ScTiPt₂ (Amm2, No. 38); MACE-MPA-0 (machine-learned potential) (remark: without LO-TO splitting); highest zone-center phonon frequency: 218 cm⁻¹
GaAlO3 (Cm); HSEsol; theoretical smallest direct gap: 5.093 eV [observed: GaAlO3 (alloy, R-3c): band gap 6.45 eV (film, XPS energy-loss onset)]
CdFeO₂ (P4/mmm, No. 123); rev-vdW-DF2 (remark: without LO-TO splitting); highest zone-center phonon frequency: 561 cm⁻¹
SnGe₄S₂Se₃ (R3m, No. 160), +2% biaxial strain in the (10-10) plane; LDA; volume: 21.7 Å³ per atom